Calculated properties

mBEEF predicts that a two-dimensional structure of ClIZr in C2/m, No. 12 (1 ML) has a calculated smallest direct gap of 0.893 eV.
DFT (PBEsol) predicts that the (001) facet of Ge₄Si in I4₁/amd, No. 141 (film thickness: 14.0 Å, termination: H) has an ionization potential of 4.54 eV.
vdW-DF2 predicts that S₄Sc₅SeSi in C2/m, No. 12 (remark: doubtful: it includes the strain energy of another functional's geometry) has an energy of mixing from Sc5SiSe5 and Sc5SiS5 in the C2/m structure of -1.183 meV/atom.
BLYP gives the (112̄0) facet of AlCoLa₂O₆ in R3̄, No. 148 (5.4 Å thick film) a largest spin moment on one atom of 1.590 μB.
r2SCAN meta-GGA predicts that AgAu₂Cu₃In₈ in P1, No. 1 has a density of 9.246 g/cm³, a mean distance to the nearest neighbour of 2.746 Å, a lattice constant a of 6.851 Å, a lattice constant b of 6.945 Å, a lattice constant c of 6.960 Å and a mean distance from Ag to its 10 nearest neighbours of 2.843 Å.
DFT-LDA gives the (110) facet of C₃N₂Zr₈ in C2/m, No. 12 (16.7 Å thick film) a work function of 2.59 eV.
DFT (PBEsol) predicts that Nb_U (20-fold site) in Co₃U in R3̄m, No. 166 (11.1% Nb-doped) has a density of states within about 0.4 eV of the Fermi level of 1.545 states/eV per atom.
AM05 gives the (100) surface of CsTiSeS2 in P-1 (10.8 Å film) an ionization potential of 4.70 eV.
optB88-vdW predicts that a two-dimensional structure of Br₇Nb₃S in P3m1, No. 156 (2 monolayers) (remark: doubtful) has an ionization potential of 6.10 eV.
HSE06 hybrid DFT predicts that neutral V_As (site 2 of 3) in As₄CuZr₂ in P4̄m2, No. 115 (28-atom supercell, referenced to the pure elements) (remark: doubtful: it includes the strain energy of another functional's geometry) has a formation energy of 0.48 eV.
MVS gives Hf_Ti in GaS₈Ti₂V₂ in Imm2, No. 44 (substitution level 1/4) a density of states within about 0.4 eV of the Fermi level of 0.384 states/eV per atom, a spin polarisation near the Fermi level of 14.02 %, a net spin moment of the cell of 7.423 μB and a largest spin moment on one atom of 1.491 μB.
rVV10 predicts that Ta_Re in Nb₂ReSe₈W in Pmm2, No. 25 (substitution level 1/4) (remark: doubtful) has a net spin moment of the cell of 0.000 μB.
HSE06 hybrid DFT gives NbSn₂ in Fddd, No. 70 a volume of 22.2 Å³/atom. In experiments on NbSn2 (Fddd), the volume is 22.19 Å³/atom (diffraction).
DFT (PBEsol) predicts that Fe₂Ge in P6̄2m, No. 189 has an elastic constant C13 of 155.8 GPa, an elastic constant C33 of 171.4 GPa, an elastic constant C44 of 80.95 GPa, a largest spin moment on one atom of 2.282 μB, a Poisson's ratio (Hill average) of 0.362 and a longitudinal speed of sound in a polycrystal of 5.460 km/s.
RPA@r2SCAN predicts that CoPdV₆ in Pm3̄, No. 200 has an energy of mixing from V3Co and V3Pd in the Pm-3n structure of -7.944 meV/atom.
DFT (PBEsol) gives Ga₅N₃Se₃ in Pmm2, No. 25 a formation energy of -0.42 eV/atom.
rev-vdW-DF2 gives the (112̄0) facet of AgBaPdZn in R3m, No. 160 (4.5 Å thick film) (remark: doubtful: it includes the strain energy of another functional's geometry) a surface energy of 0.78 J/m2.
GAM gives the (11-20) surface of Hg3ZnSe2Te2 in R3m (4.4 Å film) (remark: doubtful: it includes the strain energy of another functional's geometry) a surface energy of 0.02 J/m2.
AM05 predicts that the (010) facet of B₂Ba₂NiO₆ in C2/m, No. 12 (7.9 Å thick film) has a magnetic moment of 0.18 μB/atom.
HSE06 hybrid DFT predicts that neutral Ca_Bi in Bi₂CaP₂Pt₇ in I4/mmm, No. 139 (24-atom host supercell) has a density of states within about 0.4 eV of the Fermi level of 0.299 states/eV per atom.
r2SCAN meta-GGA gives neutral V_Mn in Al₅Mn in P6̄2m, No. 189 (36-atom cell, Mn-rich growth conditions) (remark: doubtful: the cells may be in different spin or electronic states, so their differences needn't come from the stated change) a formation energy of 1.68 eV.
SOGGA predicts that Pt₃O₄ (platinum(II,IV) oxide) in Pm3̄n, No. 223 has a volume of 12.3 Å³/atom.
r2SCAN meta-GGA predicts that neutral V_Pd (next to 9 Pd and 3 Ti) in Pd₅Ti₂ in P1̄, No. 2 (28-atom cell, Pd-rich growth conditions) has a formation energy of 1.70 eV.
r2SCAN+SOC predicts that the (101̄1) facet of In₄Rh₃ in R3̄m, No. 166 (11.5 Å thick film) (remark: doubtful: it includes the strain energy of another functional's geometry) has a surface energy of 1.39 J/m2.
r2SCAN meta-GGA predicts that CrN₆Ta₃Ti₄ in C2/m, No. 12 has a density of 9.476 g/cm³, a mean distance to the nearest neighbour of 2.082 Å, a lattice constant a of 6.004 Å, a lattice constant b of 8.427 Å, a lattice constant c of 6.029 Å and a β of the conventional cell of 90.42 °.
r2SCAN+rVV10 predicts that the (112̄0) facet of Ga₂PSb in P3m1, No. 156 (10.2 Å thick film) has a calculated smallest direct gap of 1.119 eV.
DFT-LDA predicts that the (100) facet of InMg₃Pd in C2/m, No. 12 (10.2 Å thick film) (remark: doubtful) has a density of states within about 0.2 eV of the Fermi level of 0.364 states/eV per atom.
HSE06 hybrid DFT gives a (010) film of Hf2NiGeSi (about 8 Å thick (on the ordered crystal's own axes), with Pd for the outermost Ge) a calculated band gap of 0.00 eV.
HSE06 hybrid DFT gives Na_Li (site 1 of 2) in wurtz-kesterite GeLi₂Se₄Zn (substitution level 1/8) a substitution energy of 0.34 eV.
vdW-DF-cx gives MgNbZn2 in P4/mmm a density of states within about 0.4 eV of the Fermi level of 0.347 states/eV per atom.
r2SCAN meta-GGA gives Ag₃Al₄Mg₂Pd in P1, No. 1 a density of states within about 0.4 eV of the Fermi level of 0.263 states/eV per atom and an energy of mixing from MgAg2Al2 and MgPd2Al2 in the C2/m structure of -11.50 meV/atom.
DFT-LDA predicts that Li substituting for Ag in trigonal silver fulminate (AgNCO) in R-3 (1 in 6) (remark: doubtful: it includes the strain energy of another functional's geometry) has a substitution energy of -2.49 eV.